Simulation summary

formula; symmetry; system; method; remark; result; experiment
Ca3 Ga3 O14 Sb1 Si2; P321; biaxially strained by +3% in the (0001) plane; HSE06; -; "calculated smallest direct gap 5.406 eV; hole mass (harmonic mean over directions) 3.158 m_e; energy relative to the unstrained cell 11.84 meV/atom; mean in-plane stress, positive in tension 4.973 GPa"; -
C1 Mn2; C2/m; spin spiral with a rotation angle of 90°; r2SCAN; doubtful; volume 10.4 Å³ per atom; -
C2H8N2; P21/c; 2 GPa; r2SCAN+D4; doubtful; hole mass (harmonic mean over directions) 1.097 m_e; -
Sr3Fe2SnSe9; P-3m1; -; PBEsol; -; formation energy -0.72 eV per atom; -
P1 Si1 V1; P4/nmm; -; PBEsol; -; "density of states within about 0.2 eV of the Fermi level 0.209 states/eV per atom; shear modulus (Hill average) 129.7 GPa; Young's modulus (Hill average) 313.3 GPa; elastic constant C11 355.3 GPa; elastic constant C12 109.5 GPa; elastic constant C13 61.74 GPa"; -
Au2 Ca1 Si2; I4/mmm; -; r2SCAN; -; "lattice constant a 4.334 Å; lattice constant c 10.04 Å; density 8.631 g/cm³; mean distance to the nearest neighbour 2.602 Å"; a = 4.32, c = 10.02 Å (ThCr2Si2 type, single crystal, X-ray diffraction)
C4 S6; P21/c; biaxially strained by -3% in the (010) plane; HSE06+D3; -; volume 20.1 Å³ per atom; unstrained C4 S6 (P21/c): volume = 19.03 Å³/atom (293 K, diffraction)
Cu5 Ni1; Cmmm; -; LDA; -; calculated band gap 0.00 eV; -
CsLiTeSe; P3m1; -; PET-OMat-S (machine-learned potential); -; lowest optical phonon at the zone centre (negative if imaginary) -60.82 cm⁻¹; -
Hf3NbC2N2; R-3m; -; MS-B86bl; -; calculated band gap 0.00 eV; -
Cd5HgSTe5; Pmm2; -; MVS; -; calculated band gap 1.77 eV; -
Cu1 Fe1 Rh1; P4/nmm; in the FeRhPd lattice; PBEsol; -; "density of states within about 0.2 eV of the Fermi level 1.132 states/eV per atom; spin polarisation near the Fermi level -17.37 %; largest spin moment on one atom 2.725 μB; magnetocrystalline anisotropy (positive for an easy axis) 0.021 meV/atom; magnetocrystalline anisotropy per volume (positive for an easy axis) 0.248 MJ/m³; orbital moment of the most magnetic element 0.073 μB"; -